Computed values

At the r²SCAN+U level, CdFeO8S2 (space group C2/m) shows a ΔHf of -1.64 eV/atom.

According to PBEsol, Al5Co2 (space group P6_3/mmc) has a mean atomic volume of 13.5 Å3/atom. Measurements on it find a volume of 13.67 Å³/atom (diffraction).